Calculations on a 2D sheet of NbWS4 with GFN1-xTB (tight binding) yield a density of states within about 0.2 eV of the Fermi energy of 0.770 states/eV per atom.
With DFT (LDA), we obtain for Cu2NbN2Br [P-6m2] a ρ of 7.259 g/cc, an average nearest-neighbor distance of 2.100 Å, a unit cell dimension a of 3.079 Å, a length of lattice vector c of 9.134 Å and a ⟨dNN⟩ (Nb site, 6-fold coordination) of 2.174 Å.
Calculations on cobalt triphosphide [Im-3] (+1.5% equibiaxial strain in (111)) with DFT-PBE yield an atomic volume of 14.7 Å^3/atom. In the lab, unstrained CoP3 (Im-3) shows a volume of 14.33 Å³/atom (diffraction).
With SevenNet-0 (machine-learned potential), we obtain for FeCoF4 [Cmmm] an atomic volume of 12.5 Å^3/atom.
Calculations on ScB3N4 [C2/m] with r2SCAN+D3(BJ) yield an atomic volume of 10.0 Å^3/atom.
With DFT-HSE06, we obtain for Ba2ZrTiO6 [Fm-3m] a calculated minimum vertical band gap of 3.954 eV.
With PBE+U, we obtain for cadmium ferrite [I41/amd] a unit cell dimension a of 6.226 Å and a length of lattice vector c of 8.871 Å.
Calculations on NbSnS2Se2 [P3m1] with DFT (LDA) yield a density of states within about 0.2 eV of the Fermi energy of 0.421 states/eV per atom.